Calculated properties

Within hybrid DFT (HSE06), VTaGe4 (C2/m) (at 20 GPa) is found to have a theoretical band gap of 0.0 eV.
monoclinic SOCl$_2$ (P2$_1$/m, No. 11) was studied in PBEsol+D3 (remark: doubtful: it relaxed to a cell whose proportions differ from the given one's by over 8%; without LO-TO splitting), where its highest zone-center phonon equals 1183 cm-1.
Rb3Al2GaBi3H3 (R3) (+2% uniaxial strain along [1-100]) was studied in hybrid DFT (HSE06), where its lowest optical phonon at the zone centre (negative if imaginary) equals 45.67 cm⁻¹.
Within r2SCAN+D3(BJ), trigonal HfZr$_4$S$_3$Se$_7$ (P3m1, No. 156) is found to have a lattice constant a of 3.746 Å, a lattice constant c of 30.40 Å, a density of 5.360 g/cm³, a mean distance to the nearest neighbour of 2.634 Å, a shortest distance from Hf to its first shell of neighbours of 2.666 Å and a longest distance from Hf to its first shell of neighbours of 2.666 Å.
Within DFT (r2SCAN), tetragonal ordered In$_{0.8}$Ga$_{0.2}$N (I-4, No. 82) (remark: without LO-TO splitting) is found to have a highest zone-center phonon of 614 cm-1.
Gd2La2ON3 (Pm) was studied in LDA+U, where its magnetic moment equals 1.8 μB/atom.
Within hybrid DFT (HSE06), orthorhombic AgNiIn$_2$Bi$_2$ (F222, No. 22) is found to have a density of states within about 0.2 eV of the Fermi level of 0.417 states/eV per atom.
Within DFT (r2SCAN), hexagonal Mn$_2$Ge (P6$_3$/mmc, No. 194) is found to have a lattice constant a of 4.246 Å, a lattice constant c of 5.284 Å, a density of 7.346 g/cm³, a mean distance to the nearest neighbour of 2.515 Å, a shortest distance from Ge to its first shell of neighbours of 2.452 Å and a longest distance from Ge to its first shell of neighbours of 2.785 Å.
rhombohedral GeSn$_8$C (R3m, No. 160) was studied in MACE-MPA-0 (machine-learned potential), where its lowest optical phonon at the zone centre (negative if imaginary) equals 18.73 cm⁻¹.
orthorhombic La$_3$YS$_4$ (Cmmm, No. 65) was studied in DFT (PBEsol), where its elastic Debye temperature equals 322.9 K.
trigonal BeZnS$_2$ (P3m1, No. 156) was studied in DFT (r2SCAN), where its hole mass (harmonic mean over directions) equals 0.577 m_e.
In6As2Se3S (C2) was studied in PET-MAD-S 1.6 (machine-learned potential), where its volume equals 24 Å³/atom.
Within DFT (PBEsol), ZrTiOSe (P-6m2) is found to have a lowest optical phonon at the zone centre (negative if imaginary) of 103.4 cm⁻¹.
In3AlP4 (Pm) was studied in evGW0@r2SCAN, where its theoretical smallest direct gap equals 2.043 eV. Measurements on In3AlP4 (alloy, P63mc) find a band gap of 2.05 eV (nanostructure, 300 K, cathodoluminescence).
monoclinic Sr$_2$LuAsO$_6$ (C2/m, No. 12) was studied in DFT (PBEsol), where its bulk modulus equals 159 GPa.
Within SevenNet-0 (machine-learned potential), open-framework Si (Si24) (Cmcm) is found to have a volume of 22 Å³/atom. In the lab, Si (Fd-3m) shows a volume of 20.02 Å³/atom (diffraction).